{"formula": "MoHfN2", "sg": "P-6m2", "case": "Zr substitutional on Hf (ZrHf), doped with 11.1% zirconium", "xc": "LDA", "remark": "doubtful: differences from other cells or methods may come from unequal k-meshes, smearings or other settings", "density of states within about 0.4 eV of the Fermi energy [states/eV per atom]": 0.542}
{"formula": "InSc3N4 (010) surface", "sg": "C2/m", "case": "4.9 Å thick film", "xc": "optB88-vdW", "remark": "doubtful: it includes the strain energy of another functional's geometry", "surface energy σ [J/m^2]": 2.86}
{"formula": "RuCoAl2", "sg": "P4/mmm", "case": "(110) surface, 6.2 Å film", "xc": "SevenNet-l3i5 (machine-learned potential)", "surface energy σ [J/m^2]": 2.06}
{"formula": "L12-ordered CuAu3", "xc": "r2SCAN", "avg. Fermi velocity vF [10⁵ m/s]": 8.969}
{"formula": "RbAu4In2", "sg": "I4/mcm", "case": "(101) surface, 6.0 Å film", "xc": "PBEsol", "vacuum work function [eV]": 3.47}
{"formula": "MnPTe3", "case": "sheet", "xc": "PBE", "magnetization M [μ_B/atom]": 0.85}
{"formula": "Mo2SSe3", "sg": "P3m1", "case": "neutral F interstitial (F_i), vs. pure elements, 24 atoms/cell", "xc": "LDA", "remark": "doubtful: it includes the strain energy of another functional's geometry", "E_f [eV]": -0.83}
{"formula": "PtBaSb", "sg": "P-6m2", "xc": "PBEsol", "theoretical bandgap energy [eV]": 0.00, "measured": "band gap 0 eV (a metal, no gap)"}
{"formula": "Zn3Cd2S3Te2 (11-20) surface", "sg": "R3m", "case": "8.2 Å thick film", "xc": "PBEsol", "mean nearest-neighbour (NN) spacing [Å]": 2.391, "separation of the film's two opposite outermost atomic planes [Å]": 7.457, "closest atom–atom distance [Å]": 2.247}
{"formula": "WMoS3Se", "sg": "P3m1", "case": "neutral Se-on-Mo antisite defect (SeMo) (next to 6 S), calculated in a cell of 36 atoms", "xc": "r2SCAN+D3(BJ)", "mean radial shift ⟨Δr⟩ of the defect's first neighbours (negative if inward) [Å]": 0.127, "largest displacement magnitude among host-lattice atoms [Å]": 0.170}
{"formula": "Ca2BaAs2 (100) surface", "sg": "Cmc2_1", "case": "6.9 Å thick film", "xc": "HSE06@PBE", "theoretical direct gap Eg,dir [eV]": 0.922}
{"formula": "L10 CuNi", "sg": "P4/mmm", "xc": "PBE", "remark": "doubtful", "density of states within about 0.4 eV of the Fermi energy [states/eV per atom]": 1.165}
{"formula": "MoW3Te8", "sg": "Pm", "xc": "PBE+D3(BJ)", "average distance between W and its 8 nearest neighbours [Å]": 2.782}
{"formula": "LaYAl2O6", "sg": "R32", "case": "Zr substituting for Y, 1 in 4", "xc": "PBE", "theoretical max. energy gap near EF [eV]": 3.896, "theoretical gap between the highest occupied and lowest unoccupied levels [eV]": 0.000}
{"formula": "Ru2CrLi (110) surface", "sg": "Fm-3m", "case": "6.2 Å thick film", "xc": "PBE", "remark": "doubtful", "density of states within about 0.2 eV of the Fermi energy [states/eV per atom]": 1.109}
{"formula": "Pd", "xc": "rev-vdW-DF2", "mean atomic volume [A^3/atom]": 15.0, "measured": "volume 14.71 Å³/atom (diffraction)"}